Computed values

Na3Li2Fe3Zr4O15 (P-62m) by r²SCAN → cell volume per atom 11.9 Å^3/atom
GeW2O7 (C2) by r²SCAN+U+rVV10 → cell volume per atom 10.7 Å^3/atom
Ag5Au3Si2 (Pmma), NM calculation by r²SCAN → cell volume per atom 18.0 Å^3/atom
Zn2SnSiN4 (P42/nnm) by r²SCAN+rVV10 → cell volume per atom 12.0 Å^3/atom
CaMnZnP2 (P2/m) by r²SCAN → cell volume per atom 19.2 Å^3/atom
Ti2FeRu (Fm-3m) by r²SCAN → cell volume per atom 13.6 Å^3/atom
CoRhBi2 (Pmm2) by r²SCAN+rVV10 → cell volume per atom 22.6 Å^3/atom
AgCrVO4 (P4/nmm) by r²SCAN+U → cell volume per atom 12.1 Å^3/atom
Mn2GaSi (P-31m) by r²SCAN → cell volume per atom 13.9 Å^3/atom
CoMnO3 (R-3) by r²SCAN+U → cell volume per atom 9.7 Å^3/atom
ZrO(NO3)2 (Pnma) by r²SCAN+rVV10 → cell volume per atom 12.7 Å^3/atom
La2O2Se (I4/mmm) by r²SCAN+rVV10 → cell volume per atom 20.4 Å^3/atom; vs expt.: La2O2Se (P-3m1): volume 20.44 Å³/atom (diffraction)